Computed values

- SiH2I(CH3): r²SCAN-D4 lattice energy 42.5 kJ/mol, molar volume 73.9 cm³/mol
- Nd4O4Se3 (space group Amm2, orthorhombic): r2SCAN density 6.59 g/cm³, energy above competing phases -19 meV/atom [expt.: density = 6.76 g/cm³ (directly measured density)]
- Si: silicon with 2 C and 1 H added, and 2 Si removed, in charge state +1, structure c23e7e: r2SCAN energy from the start -2.59 eV
- Ir4PuB4 (space group P4_2/n, tetragonal): r2SCAN volume 12.8 Å³ per atom
- Os3Sn/Os(0001) under +1% strain at 25 °C and 1000 Pa: our DFT code (PBE) barrier of O + H 1.55 eV, barrier of OH + H 0.89 eV
- Sn impurity in Al36Ga12N48 strained by +2%: HSE (32% exact exchange) energy over the unstrained binaries 15 meV per cation
- ErPdGa2 (space group Cmcm), (010) surface: PET-MAD adsorption energy of whole CH4 by a learned potential, which relaxed the structures -0.31 eV
- ordered Hf0.5Zr0.5O (space group P-6, hexagonal): r2SCAN formation energy -2.86 eV per atom
- rhombohedral LaOF (space group R-3m, rhombohedral): r2SCAN volume 15.9 Å³ per atom [expt.: volume = 15.96 Å³/atom (diffraction)]
- RuCsGe (space group P4/nmm, tetragonal): PBE net magnetic moment 0.00 μB per atom
- RhSbS (space group P213), (100) surface: r²SCAN+rVV10 surface energy 1.30 J/m²
- Tl3SbTeSe2 (space group P2_12_12_1, orthorhombic): HSE06+D3 calculated least direct gap 1.40 eV, density 8.13 g/cm³, energy above competing phases 20 meV/atom
- sample of CuI grown at 100 °C (anion share 0.85) with 10^15.1 Li and 10^15 Cd dopant atoms per cubic centimeter: VASP (PBEsol with hybrid band edges) log10 of the holes per cm³ 18.34, acceptor level 0.150 eV, log10 of the solubility per cm³ 20.87, supersaturation -0.239 eV
- Sr2BaS3 (space group I4/mmm, tetragonal): r2SCAN density 3.83 g/cm³, energy above competing phases 27 meV/atom, cohesive energy 4.84 eV/atom
- InZr2N (space group P6_3/mmc, hexagonal), (10-12) slab: r²SCAN+rVV10 surface energy 1.90 J/m²
- Pb4Pd5 (space group P-3m1, trigonal): r²SCAN+rVV10 formation energy -0.17 eV per atom